intermetallic WRu2Zn(110) slab (P4/mmm, no. 123), 8.6 Å slab
functional: HISS
remark: doubtful: it includes the strain energy of another functional's geometry
surface energy per unit area: 2.9 J m⁻²

Fe6SiSnGe (P-6, no. 174)
functional: SCAN
formation energy per atom: -0.1 eV/atom

RuPtNi2Al2 (P4mm), neutral Al-on-Ni antisite (13-fold site), 24-atom cell, from the pure elements
functional: r²SCAN+rVV10
formation enthalpy: -0.5 eV

TaRuRh2 (Cmcm)
functional: MACE-MPA-0 (machine-learned potential)
transverse elastic wave velocity in the polycrystal: 3.012 km/s
ΘD (elastic): 408.9 K

Ag2Cu5Al5 (P3m1)
functional: r²SCAN+SOC
N(E) within ~0.4 eV of EF: 0.294 states/eV per atom

InSb2S4Cl (C2/m, no. 12)
functional: HSE06+D3(BJ)
computed Eg: 2.2 eV
measured: band gap = 1.8 eV (UV-vis diffuse reflectance)

intermetallic ZrTa2Ir9 (P4/mmm, no. 123)
functional: DFT (PBEsol)
N(E) within ~0.4 eV of EF: 0.484 states/eV per atom

intermetallic Ti2ZnAl3, (100) film, thickness t ≈ 8 Å (ordered-cell indices), Ga substitution at the outermost Al sites
functional: WC
workfunction: 3.8 eV

palladium copper phosphide (Pd7CuP2) (Fmmm, no. 69)
functional: r2SCAN meta-GGA
N(E) within ~0.4 eV of EF: 0.451 states/eV per atom

PtFe (Pmma)
functional: DFT (PBEsol)
lattice parameter along the a axis: 4.335 Å
cell length b: 2.680 Å
c: 4.602 Å
density ρ: 15.58 g/cc
average distance from each atom to its closest neighbor: 2.618 Å
average bond length from Pt to its 12 closest atoms: 2.670 Å
measured: PtFe (tetraferroplatinum, tetragonal, P4/mmm): density = 15.16 g/cm³

intermetallic Ti2MoRh9 (P4/mmm, no. 123)
functional: HSE06 hybrid DFT
N(E) within ~0.4 eV of EF: 0.436 states/eV per atom

intermetallic ScAg3Zn8 (P3m1, no. 156)
functional: DFT-LDA
remark: doubtful: it includes the strain energy of another functional's geometry
energy relative to the composition-weighted average of ScZn2 and AgZn2 in their P63/mmc forms: -16.82 meV atom⁻¹